Computed values

KVCl$_{6}$ in No. 148 by PBEsol => Hill shear modulus 4.85 GPa, polycrystalline Young's modulus (Hill) 12.79 GPa, elastic modulus C$_{11}$ 15.25 GPa, elastic modulus C$_{12}$ 7.53 GPa, elastic modulus C$_{13}$ 9.59 GPa
TiFeNiAl in No. 216 by HSEsol (remark: doubtful) => DOS within ~0.2 eV of E$_{F}$ 0.206 states/eV per atom, spin polarization near E$_{F}$ 95.84 %, largest local spin magnetic moment μ$_{spin}$ 1.583 Bohr magnetons
Ba$_{2}$Ca$_{4}$P$_{2}$SbAs in No. 107 by DD-PBE0 => theoretical smallest valence-to-conduction band gap at the same k-point 2.721 eV
Ba3CaS4 in Cmmm by r2SCAN (remark: doubtful) => effective mass of electrons 0.45 mₑ
NbMoCN in R3m by r2SCAN => volume per atom 10.8 Å3/atom
InGaO$_{3}$ in No. 161, (0001) in-plane biaxial strain of +1.5% by HSE06+BSE => RI at 589 nm (incl. excitons) 2.143
Zr$_{2}$AlSi$_{2}$ in No. 71 by r2SCAN => volume per atom 17.2 Å3/atom
Mg$_{4}$Cd$_{2}$TeSe$_{5}$ in No. 1, uniaxial [001] strain of +2% by r2SCAN => elastic strain energy 1.628 meV/atom, uniaxial stress (+ tensile, − compressive) 0.941 GPa
Mg$_{2}$Hg$_{3}$STe$_{4}$ in No. 160 by r2SCAN => volume per atom 32.8 Å3/atom
AlPO$_{4}$ in No. 4, (001) in-plane biaxial strain of -1.2% by HSE06 => maximum first-shell Al–neighbour separation r$_{max}$ 1.737 Å, lattice strain perpendicular to the (001) planes 0.391 %
Ga$_{2}$Al$_{3}$As$_{3}$Sb$_{2}$ in No. 44, (001) in-plane biaxial strain of +1.5% by MACE-MPA-0+D3(BJ) (machine-learned potential) (remark: without LO-TO splitting) => ω$_{max}$(Γ) 338 cm⁻¹
CaTlInCl$_{4}$ in No. 8 by optPBE-vdW => reciprocal of the direction-averaged inverse hole effective mass 1.522 mₑ
NaLi$_{2}$Ce$_{3}$S$_{6}$ in No. 12 by HSE06 (remark: doubtful) => effective mass of electrons 0.54 mₑ
Ta$_{2}$AlC MAX phase in No. 194, (11-20) in-plane biaxial strain of -3% by r2SCAN => frequency of the lowest Γ-point optical mode (negative values denote imaginary frequencies) 71.58 cm⁻¹
CaLaNiCu in No. 38, uniaxial [001] strain of -4.5% by PBEsol => frequency of the lowest Γ-point optical mode (negative values denote imaginary frequencies) 82.83 cm⁻¹
CaSnO$_{3}$ in No. 148, (0001) in-plane biaxial strain of +1% by PET-OMAD-S (machine-learned potential) => volume per atom 13.5 Å3/atom [experiment: unstrained CaSnO3 (R-3): volume = 13.29 Å³/atom (diffraction)]
BaMgIn$_{3}$ in No. 119, (001) in-plane biaxial strain of +1% by LDA (VWN) => DOS within ~0.2 eV of E$_{F}$ 0.362 states/eV per atom
GaB$_{2}$N$_{2}$P in No. 119 by r2SCAN => bulk modulus B 216 GPa
CaF$_{2}$ in No. 225, +2% axial strain along [110] at fixed cross-section by r2SCAN+D4 (remark: without LO-TO splitting) => ω$_{max}$(Γ) 327 cm⁻¹ [experiment: unstrained CaF2 (fluorite, Fm-3m): highest zone-centre phonon = 323 cm⁻¹ (single crystal, 300 K, Raman spectroscopy)]
ordered Si$_{0.25}$Ge$_{0.75}$ in No. 122 by r2SCAN => mass per unit volume 4.631 g cm⁻³, nearest-neighbor distance averaged over all atoms 2.416 Å, lattice parameter a 5.608 Å, unit cell dimension c 11.22 Å, ⟨d$_{NN}$⟩ (Si site, 4-fold coordination) 2.403 Å
ZnScSe2 in R-3m, on the lattice of MgScSe2 by r2SCAN (remark: without LO-TO splitting) => ω$_{max}$(Γ) 274 cm⁻¹
Ba4SbSe2Br in I4/mmm by PBEsol => elastic modulus C$_{33}$ 73.97 GPa, elastic modulus C$_{44}$ 11.92 GPa, Poisson's ratio ν$_{H}$ in the Hill approximation 0.260, polycrystalline P-wave velocity 3.400 km/s, v$_{t}$ (polycrystal) 1.937 km/s, Debye temperature from elastic constants 191.7 K
Na$_{2}$Rh in No. 225, P = 3 GPa by HSE06 (remark: doubtful: a missing or small moment may come from starting with too little spin, or none) => net magnetization 0.00 Bohr magnetons per atom
Mg$_{4}$CuZn in No. 97 by HSE12 (remark: doubtful) => DOS within ~0.2 eV of E$_{F}$ 0.247 states/eV per atom